Computed values

GGA-PBEsol gives Rb$_{2}$LiIrCl$_{6}$ (space group I4/m, No. 87) a lowest optical phonon frequency at Γ (imaginary shown as negative) of 17.85 cm⁻¹, an ε$_{∞}$ (isotropic average) of 3.541 and a directionally averaged long-wavelength refractive index of 1.882.
DFT-LDA predicts that Mg$_{2}$YFe$_{2}$ (space group I4/mmm, No. 139) has a ΔH$_{f}$ of 0.21 eV/atom.
GGA-PBEsol predicts that Sr$_{2}$CuS$_{3}$ (space group Immm, No. 71) (remark: without LO-TO splitting) has a highest optical phonon frequency at Γ of 332 cm⁻¹.
HSE06 hybrid DFT gives AlNbO$_{4}$ (space group Cmmm, No. 65) a calculated bandgap energy of 3.05 eV.
GGA-PBEsol predicts that Cu2AgAl3S6 (space group C2) (remark: doubtful) has an ε$_{∞}$ (isotropic average) of 6.690 and a directionally averaged long-wavelength refractive index of 2.587.
HSEsol gives Ga2BiSbS4 (space group P2) a N(E) within ~0.4 eV of E$_{F}$ of 0.098 states/eV per atom and a maximum zone-centre phonon frequency ω$_{max}$ of the modelled cell of 365.4 cm⁻¹.
Stillinger-Weber (force field) gives Hg$_{7}$Se$_{5}$Te$_{2}$ (space group R3m, No. 160) a lowest optical phonon frequency at Γ (imaginary shown as negative) of 17.51 cm⁻¹.
HISS predicts that Y2OS2 (space group Cmc21) has a calculated direct band gap of 4.029 eV.
HSE06 hybrid DFT predicts that HfVTi$_{2}$N$_{4}$ (space group Cmmm, No. 65) has a calculated bandgap energy of 0.00 eV.
r2SCAN meta-GGA gives Ti4Ta3VMn2 (space group Amm2) an atomic volume of 15.5 Å³/atom.
r2SCAN meta-GGA predicts that Cd$_{2}$HgS$_{2}$Se (space group Imm2, No. 44) has an effective mass of electrons of 0.08 mₑ.
vdW-DF gives In$_{4}$NAs$_{3}$ (space group P3m1, No. 156) an atomic volume of 27.9 Å³/atom.
r2SCAN meta-GGA predicts that ordered Hg$_{0.25}$Mg$_{0.75}$S$_{0.5}$Te$_{0.5}$ (space group P3m1, No. 156) has a harmonic mean of the directional hole effective masses of 0.296 mₑ.
r2SCAN+D3(BJ) predicts that BaCaPd2O6 (space group Amm2) has an atomic volume of 12.3 Å³/atom.
r2SCAN meta-GGA gives L12 TaRh$_{3}$ (uniaxial strain ε = +1.2% along [001]) an atomic volume of 14.5 Å³/atom. In the lab, unstrained TaRh3 (Pm-3m) shows a volume of 14.38 Å³/atom (diffraction).
r2SCAN meta-GGA predicts that Pb$_{3}$ZnS$_{4}$ (space group Amm2, No. 38) (remark: without LO-TO splitting) has a highest optical phonon frequency at Γ of 283 cm⁻¹.